1. Cu2BeI4 in I-42m: HSE06 calculated band gap 3.78 eV
2. monoclinic Cd$_3$Te$_2$Se in Cc: HSE06 calculated band gap 1.47 eV
3. SrSi7P10 in P1: r2SCAN calculated band gap 1.01 eV
4. monoclinic Sr$_2$GaGeN in P2$_1$/m: G0W0 with spin-orbit coupling calculated band gap 0.67 eV
5. MgCN2 in R-3m: GW (G0W0 from HSE06) calculated band gap 6.96 eV
6. tetragonal Mg$_2$Pt$_3$Sn$_2$ in P$\bar{4}$m2: r2SCAN calculated band gap 0.00 eV
7. trigonal Bi$_4$SiTe$_7$ in P$\bar{3}$m1: rev-vdW-DF2 calculated band gap 0.39 eV
8. Bi2MnTe4 in R-3m: HSE06 calculated band gap 1.13 eV [expt.: band gap 0.17 eV (single crystal, 30 K, infrared interband onset)]
9. orthorhombic CdSb$_2$O$_5$ in Pbca: HSE06 calculated band gap 2.32 eV
10. KNa3Al4Si4O16 in P63: HSE06 calculated band gap 6.55 eV
11. tetragonal Cd$_3$BeS$_4$ in I$\bar{4}$2m: HSE06 calculated band gap 2.71 eV
12. CaInI3 in Cmcm: r2SCAN+rVV10 calculated band gap 3.10 eV
13. trigonal PbBi$_4$Te$_7$ in P$\bar{3}$m1: HSE06 calculated band gap 0.87 eV [expt.: band gap 0.2 eV]
14. H2S3 in Fdd2: evGW0 calculated band gap 5.64 eV
15. HfVF6 in Fm-3m: HSE06 calculated band gap 3.80 eV
16. SrLaMgRuO6 in Pc: HSE06 calculated band gap 2.74 eV
17. orthorhombic SrLu$_2$O$_4$ in Pnma: HSE06 calculated band gap 5.30 eV
18. B2 ZrCo, nonmagnetic calculation: r2SCAN calculated band gap 0.00 eV
19. SrSiN2 in Cmce: HSE06 calculated band gap 3.81 eV [expt.: SrSiN2 (P21/c): optical gap 4.2 eV (roughly, at an unstated temperature)]
20. tetragonal AgHg$_2$GaSe$_4$ in I$\bar{4}$2m: r2SCAN+rVV10 calculated band gap 0.00 eV
21. monoclinic Mn$_3$Ga$_2$O$_8$ in C2/m: HSE06 calculated band gap 2.99 eV
22. monoclinic Hg$_2$Zn$_2$TeSe$_3$ in C2: HSE06 with spin-orbit coupling calculated band gap 0.78 eV
23. AgVI3 in Pnma: r2SCAN calculated band gap 1.76 eV
24. hexagonal ZnS: DD-r2SCANH with spin-orbit coupling calculated band gap 4.00 eV [expt.: band gap 3.91 eV (2H, 2 K, gap at Gamma)]
25. rhombohedral RbInTe$_2$ in R$\bar{3}$m: HSE06 calculated band gap 1.00 eV
26. rhombohedral Ba$_3$La$_4$O$_9$ in R3: HSE06 calculated band gap 4.38 eV
27. monoclinic Rb$_2$TeSe$_4$ in C2/m: HSE06 calculated band gap 1.66 eV
28. monoclinic Th$_4$Ge$_3$N$_2$ in C2/m: HSE06 calculated band gap 0.00 eV
29. orthorhombic KIO$_2$F$_2$ in Pca2$_1$: HSE06 calculated band gap 5.71 eV
30. cubic AcSb in Fm$\bar{3}$m: HSE06 (remark: without spin-orbit coupling) calculated band gap 0.14 eV
31. half-Heusler ScNiBi: HSE06 calculated band gap 0.26 eV
32. monoclinic TlBiP$_2$S$_6$ in P2$_1$: HSE06 calculated band gap 2.46 eV [expt.: band gap 1.81 eV (optical)]